formula; symmetry; case; functional; remark; result; observed
C54 TiGe2; Fddd; -1% uniaxial strain along [001]; PBEsol; -; volume 15 A^3/atom; unstrained TiGe2 (Fddd): volume 15.97 Å³/atom (diffraction)
rhombohedral ScIn2AlN4; #166; (0001)-plane biaxial strain: +3.6%; HSE06; -; theoretical minimum direct band gap 2.672 eV; -
orthorhombic Ti4N3; #65; -; MACE-MPA-0 (machine-learned potential); -; "G_Hill 133.6 GPa; E_Hill 328.8 GPa; Poisson's ratio (Hill) 0.231; polycrystalline longitudinal sound velocity 8.644 km/s; aggregate shear-wave velocity VS 5.116 km/s; Debye temperature ΘD from the average sound velocity 762.0 K"; -
CuAl2-type AgIn2; -; -; WC; -; E_f 0.0 eV atom⁻¹; -
orthorhombic Zr2VB4; #71; (001)-plane biaxial strain: +2.4%; optB88-vdW; -; theoretical band-gap energy 0.0 eV; -
tetragonal Ca2YCu3; #123; -; PBEsol; -; incompressibility 49 GPa; -
tetragonal Sr5SSe4; #139; under 2 GPa pressure; DD-r²SCANH; -; theoretical minimum direct band gap 3.830 eV; -
LuSc3O6; R-3; -; LDA; -; theoretical minimum direct band gap 3.950 eV; -
orthorhombic RuIn2; #70; -; MS1; -; E_f 0.0 eV atom⁻¹; -
BaMg2SeS2; Immm; +3% uniaxial strain along [001], other dimensions held; r2SCAN; -; theoretical band-gap energy 2.3 eV; -
rhombohedral HfCoNiSi3; #160; (0001)-plane biaxial strain: +1%; r2SCAN; -; "lattice parameter a 3.903 Å; lattice constant c 19.91 Å; density 7.215 g/cm3; mean nearest-neighbor separation 2.352 Å; distance from cobalt to the closest atom in its first coordination shell 2.332 Å; d_max from Co to its first coordination shell 2.538 Å"; -
rhombohedral In5NP2As2; #160; (0001)-plane biaxial strain: -1.6%; HSE06; -; "ΔE vs. the undeformed cell 5.568 meV/atom; half-trace of the in-plane stress tensor (compression negative) -2.225 GPa"; -
cubic Rb2AuCl; #225; -; RPA@r²SCAN; -; E_f -1.2 eV atom⁻¹; -
monoclinic Sc2Zn3Al; #8; -; HISS; -; volume 18 A^3/atom; -
WC-type NbN; -; shear strain of +3% between the [11-20] and [1-100] directions; LDA; -; electronic density of states near the Fermi level (within about 0.2 eV) 0.120 states/eV per atom; -
orthorhombic Ag2In; #63; (001)-plane biaxial strain: +1.5%; SevenNet-0 (machine-learned potential); -; "ΔE vs. the undeformed cell 1.706 meV/atom; half-trace of the in-plane stress tensor (compression negative) 0.882 GPa"; -
tetragonal Mg2BeZnSe4; #121; -; GLLB-SC; -; electron effective mass 0.22 m0; -
monoclinic SrPbMgO2ICl; #8; -; HSE06; -; average Mg-site bond length (2 nearest neighbors) 1.929 Å; -
trigonal NaK2I3; #164; -; PET-OMat-S (machine-learned potential); -; "elastic constant C44 8.53 GPa; Poisson's ratio (Hill) 0.269; polycrystalline longitudinal sound velocity 2.515 km/s; aggregate shear-wave velocity VS 1.413 km/s; Debye temperature ΘD from the average sound velocity 134.4 K"; -
tetragonal Pd2CuSn; #139; -4.5% biaxial (010) strain at constant perpendicular cell length; MACE-MPA-0 (machine-learned potential); -; "ΔE vs. the undeformed cell 71.76 meV/atom; half-trace of the in-plane stress tensor (compression negative) -18.93 GPa"; -
MgBeGe2As4; I-4; -; PBEsol; -; "elastic constant C13 49.04 GPa; elastic constant C33 100.7 GPa; elastic constant C44 44.78 GPa; Poisson's ratio (Hill) 0.274; polycrystalline longitudinal sound velocity 4.964 km/s; aggregate shear-wave velocity VS 2.771 km/s"; -
tetragonal WOF4; #79; -; HSE06; -; theoretical band-gap energy 6.3 eV; -
monoclinic RbNaZnS2; #15; shear strain of +5.4% between the [010] and [100] directions; RS-DDH+SOC; -; theoretical band-gap energy 4.2 eV; -
tetragonal Zn3AlO4; #121; -; LDA; -; theoretical band-gap energy 0.0 eV; -
hexagonal TiMoTe4; #187; -; r²SCAN+rVV10; -; wavenumber of the lowest-lying optical phonon at the Brillouin zone centre (negative if imaginary) 21.89 cm⁻¹; -
triclinic PN2Br5; #1; -; BEEF-vdW; -; volume 36 A^3/atom; -
tetragonal YHfGe; #129; -; WC; -; electronic density of states near the Fermi level (within about 0.2 eV) 0.809 states/eV per atom; -
cubic Hf3Sn; #223; lattice parameters set to Nb3Sn values; HSE06; -; theoretical band-gap energy 0.0 eV; -
cubic Nb4Rh4Sn3Sb; #215; +1% biaxial (111) strain at constant perpendicular cell length; PBEsol; without LO-TO splitting; maximum zone-center phonon frequency (no LO-TO splitting) 218 cm⁻¹; -
La2SrSnO6; R-3; -; LDA; without LO-TO splitting; maximum zone-center phonon frequency (no LO-TO splitting) 626 cm⁻¹; -
orthorhombic TiMoPtCu; #47; -; r2SCAN; -; "electronic density of states near the Fermi level (within about 0.2 eV) 0.689 states/eV per atom; average Fermi velocity 4.111 10⁵ m/s; intraband plasma frequency ωp (isotropic average) 5.510 eV; product of resistivity and electron mean free path, averaged over directions 8.761 10⁻¹⁶ Ω m²"; -
orthorhombic Sr4Pd4Sb3As; #44; -; PET-OMAD-S (machine-learned potential); -; E_f -0.9 eV atom⁻¹; -